Q: What does DFT-r2SCAN give for RuTiHf2 [P4/mmm] (under biaxial strain of +0.75% in the (001) plane)?
A: The volume is 18 Å³/atom.

Q: What does LDA+U give for Al4Nb2Lu [I4/mmm]?
A: The volume is 18 Å³/atom.

Q: What does PET-MAD-S 1.6 (machine-learned potential) give for PbTi4C2Se [P-6m2]?
A: The volume is 15 Å³/atom.

Q: What does DFT-PBEsol give for ScYAl2O6 [P-3m1]?
A: The volume is 11 Å³/atom.

Q: What does TM give for Cr7Ge [Pm-3]?
A: The volume is 12 Å³/atom.

Q: What does PET-OMAD-S (machine-learned potential) give for Cu2SiSe3 [Cm] (Cm-type order, 56% pairs of dissimilar atoms)?
A: The volume is 20 Å³/atom.

Q: What does PET-OMat-S (machine-learned potential) give for PbCoZrLi [P4_222]?
A: The volume is 17 Å³/atom.

Task: estimate the DFT-PBEsol result for TiRh [P4/mmm] (-3% uniaxial strain along [001]).
Answer: volume 14 Å³/atom
When unstrained TiRh (P4/mmm) is measured, the volume is 14.60 Å³/atom (diffraction).

Q: What does r2SCAN+D3(BJ) give for CCl2F3I [Cmce] (uniaxially strained by +2.4% along [001])?
A: The volume is 21 Å³/atom.

Task: estimate the DFT-r2SCAN result for MoNb [Cmmm].
Answer: volume 17 Å³/atom

Task: estimate the N12 result for GaAu2Se3 [Cc].
Answer: volume 25 Å³/atom

Q: What does PBEsol+D3(BJ) give for SnH3Br [Cmc2_1]?
A: The volume is 17 Å³/atom.

Task: estimate the BEEF-vdW result for AlNi4U [F-43m] (under biaxial strain of +1% in the (001) plane).
Answer: volume 14 Å³/atom

Q: What does DFT-PBEsol give for Pb3GaIr4La2 [P-4m2]?
A: The volume is 22 Å³/atom.

Q: What does r2SCAN+rVV10 give for CrNbSe5 [P2_1/m]?
A: The volume is 22 Å³/atom.

Q: What does PET-MAD-S 1.6 (machine-learned potential) give for Sn2Te2Se [Cmc2_1] (uniaxially strained by -0.75% along [100])?
A: The volume is 31 Å³/atom.